{"compound": "TlCuTiS3", "space_group": "P21/m", "method": "r2SCAN+rVV10", "ρ [g/cm³]": 5.63, "ΔE vs. competing phases [meV atom⁻¹]": -3, "cohesive energy [eV atom⁻¹]": 4.44}
{"compound": "LaPtGe", "space_group": "I41md", "system": "(112) surface", "method": "DFT (r2SCAN)", "surface energy σ [J m⁻²]": 1.01}
{"compound": "AlKSb4", "space_group": "Pnma, orthorhombic", "method": "strained cells' stresses (r2SCAN)", "AMSET input longitudinal modulus [GPa]": 46}
{"compound": "2H delafossite copper aluminum oxide", "method": "DFT (r2SCAN)", "incompressibility [GPa]": 188, "measured": "CuAlO2 (R-3m): bulk modulus 200 GPa (high-pressure X-ray diffraction)"}
{"compound": "InAsO3", "space_group": "Pnma, orthorhombic", "method": "TASK", "theoretical offset of the lowest direct gap above the band gap from the TASK meta-GGA [eV]": 0.11}
{"compound": "Mo2Th2C3", "space_group": "C2/m, monoclinic", "method": "DFT (r2SCAN)", "magnetic moment [Bohr magnetons per atom]": 0.00}
{"compound": "TiPtZn2", "space_group": "Fm-3m", "method": "DFT (r2SCAN)", "site magnetic moment (max.) [μ_B]": 0.60, "saturation magnetic polarisation J_s [T]": 0.00, "absolute spin polarisation at the Fermi level [%]": 0.00, "E(lowest non-FM order) − E(FM) [meV per magnetic atom]": -11}
{"compound": "La7Ir5", "space_group": "C2/m", "method": "DFT (r2SCAN)", "magnetic moment [Bohr magnetons per atom]": 0.00}
{"compound": "Co2HoGe2", "space_group": "I4/mmm, tetragonal", "method": "DFT-PBEsol", "ρ [g/cm³]": 9.42, "density of states at the Fermi level [per eV per atom]": 0.58}
{"compound": "GaHg2CuSe4", "space_group": "I-4, tetragonal", "method": "hybrid DFT (HSE06)", "theoretical bandgap energy [eV]": 0.49}
{"compound": "Cr5O12", "space_group": "Pbcn, orthorhombic", "method": "r2SCAN+U", "site magnetic moment (max.) [μ_B]": 2.33, "saturation magnetic polarisation J_s [T]": 0.00, "E(lowest non-FM order) − E(FM) [meV per magnetic atom]": -12}
{"compound": "InGd2SbO7", "space_group": "Imma, orthorhombic", "method": "DFT (r2SCAN)", "E_form [eV atom⁻¹]": -2.72}
{"compound": "AlEr5", "space_group": "C2/m, monoclinic", "method": "Meep, on r2SCAN+rVV10", "extinction ratio of the wire grid at 365 nm [dB]": 25.5, "wire-grid polarizer transmittance at 365 nm [%]": 67}
{"compound": "BeCu2GeS4", "space_group": "I-4, tetragonal", "system": "temperature: 300", "method": "DFT (r2SCAN)", "lattice thermal conductivity along [001] at 300 K obtained by solving the BTE with r2SCAN force constants [W m-1 K-1]": 8.29}
{"compound": "Ag2SiTe2Se", "space_group": "Cmc21", "system": "(100) surface", "method": "DFT (r2SCAN)", "VBM depth below vacuum [eV]": 5.23}
{"compound": "L12 scandium trialuminide", "method": "Meep, on r2SCAN", "contrast for dense lines and spaces on the mask [%]": 91.6, "mask-induced best-focus difference between two pitches [nm]": 15.1}
{"compound": "WLa2N3", "space_group": "Immm, orthorhombic", "method": "DFT (r2SCAN)", "incompressibility [GPa]": 157}
{"compound": "Ir2GdSi2", "space_group": "P4/nmm, tetragonal", "method": "r2SCAN+rVV10", "ρ [g/cm³]": 11.96, "ΔE vs. competing phases [meV atom⁻¹]": 37, "cohesive energy [eV atom⁻¹]": 6.94, "density of states at the Fermi level [per eV per atom]": 0.41}
{"compound": "lithium scandate (LiScO2)", "space_group": "R-3m, rhombohedral", "system": "carriers: electrons", "method": "PBEsol, with HSE06's band energies", "acoustic-mode share of the resistance to electron transport, to the nearest 5 percent [%]": 5, "n-type density-of-states effective mass from HSE06 bands [m_e]": 2.23, "conduction-band valley factor": 3.4}
{"compound": "SnZrO4", "space_group": "P2/c, monoclinic", "system": "temperature: 300", "method": "DFT (r2SCAN)", "r2SCAN Boltzmann-transport lattice thermal conductivity κ_l along the best-conducting direction at 300 K [W m-1 K-1]": 14.52, "direction-averaged phonon thermal conductivity of the isotopically pure crystal at 300 K from the Boltzmann transport equation with r2SCAN [W m-1 K-1]": 12.91, "Γ_4ph/Γ_total of heat-carrying phonons at 300 K (r2SCAN, BTE) [%]": 2.6, "phonon mean free path at 50% cumulative lattice thermal conductivity at 300 K (BTE, r2SCAN) [nm]": 49.9, "κ_lat along the a axis at 300 K from the phonon Boltzmann equation in r2SCAN [W m-1 K-1]": 13.95, "r2SCAN lattice thermal conductivity κ_L in the b direction at 300 K from the phonon Boltzmann equation [W m-1 K-1]": 10.44}
{"compound": "CaGaO4B", "space_group": "Ccc2, orthorhombic", "method": "DFT (r2SCAN)", "κ_lat along the a axis at 300 K from the phonon Boltzmann equation in r2SCAN [W m-1 K-1]": 3.31, "r2SCAN lattice thermal conductivity κ_L in the b direction at 300 K from the phonon Boltzmann equation [W m-1 K-1]": 3.00, "lattice thermal conductivity along [001] at 300 K obtained by solving the BTE with r2SCAN force constants [W m-1 K-1]": 4.07, "phonon mean free path at 50% cumulative lattice thermal conductivity at 300 K (BTE, r2SCAN) [nm]": 40.8, "direction-averaged phonon thermal conductivity of the isotopically pure crystal at 300 K from the Boltzmann transport equation with r2SCAN [W m-1 K-1]": 3.48, "Γ_4ph/Γ_total of heat-carrying phonons at 300 K (r2SCAN, BTE) [%]": 16.0}
{"compound": "Al6Ti7", "space_group": "I4/mmm, tetragonal", "method": "DFT (r2SCAN)", "magnetic moment [Bohr magnetons per atom]": 0.00}
{"compound": "alpha-cobalt metavanadate", "space_group": "C2/m, monoclinic", "method": "r2SCAN+U", "lowest zone-centre optical mode frequency [cm^-1]": 146}
{"compound": "Hf3Sr2O8", "space_group": "C2/m, monoclinic", "method": "DFT (r2SCAN)", "magnetic moment [Bohr magnetons per atom]": 0.00}
{"compound": "Al2MgSe4", "space_group": "R-3m, rhombohedral", "method": "r2SCAN+rVV10", "average volume per atom [Å³ per atom]": 24.0}
{"compound": "PdSbTe", "space_group": "P213, cubic", "method": "G₀W₀@r2SCAN", "G0W0 electron lifetime at 2 eV [fs]": 7.1, "electron IMFP at 2 eV (G0W0) [nm]": 2.14, "electron IMFP at 5 eV (G0W0) [nm]": 1.4, "inelastic lifetime τ of 2 eV holes in the G0W0 approximation [fs]": 9.6, "hot-hole inelastic mean free path λ_h at 2 eV from one-shot GW [nm]": 3.1}
{"compound": "α-Ga5Fe6", "method": "r2SCAN+DMFT at 600 K with a fixed double counting, paramagnetic, from the conductivity under 0.5 eV", "effective plasma frequency ω_p from the DMFT optical spectral weight below 0.5 eV [eV]": 3.64}
{"compound": "PtTi3N", "space_group": "Cmcm, orthorhombic", "method": "DFT (r2SCAN)", "E_form [eV atom⁻¹]": -1.32}
{"compound": "magnesium chromate (MgCrO4)", "space_group": "C2/m, monoclinic", "method": "hybrid DFT (HSE06)", "high-frequency relative permittivity": 3.18, "lowest zone-centre optical mode frequency [cm^-1]": 62, "frequency of the highest optical mode at the Γ point (LO–TO splitting included) [cm^-1]": 1125}
{"compound": "CrTi4Ge3", "space_group": "I4/mcm, tetragonal", "method": "DFT (r2SCAN)", "ρ [g/cm³]": 6.23, "ΔE vs. competing phases [meV atom⁻¹]": 21, "cohesive energy [eV atom⁻¹]": 4.86, "density of states at the Fermi level [per eV per atom]": 0.56}
{"compound": "ZnCu2SiTe2Se2", "space_group": "C2, monoclinic", "method": "DFT (r2SCAN)", "κ_lat along the a axis at 300 K from the phonon Boltzmann equation in r2SCAN [W m-1 K-1]": 5.55, "r2SCAN lattice thermal conductivity κ_L in the b direction at 300 K from the phonon Boltzmann equation [W m-1 K-1]": 5.98, "lattice thermal conductivity along [001] at 300 K obtained by solving the BTE with r2SCAN force constants [W m-1 K-1]": 6.04, "phonon mean free path at 50% cumulative lattice thermal conductivity at 300 K (BTE, r2SCAN) [nm]": 126.6, "direction-averaged phonon thermal conductivity of the isotopically pure crystal at 300 K from the Boltzmann transport equation with r2SCAN [W m-1 K-1]": 5.83, "r2SCAN four-phonon scattering fraction for heat-carrying modes at 300 K [%]": 12.6}
{"compound": "Ga2Ca2SrSi2", "space_group": "Immm, orthorhombic", "method": "DFT (r2SCAN)", "E_form [eV atom⁻¹]": -0.61}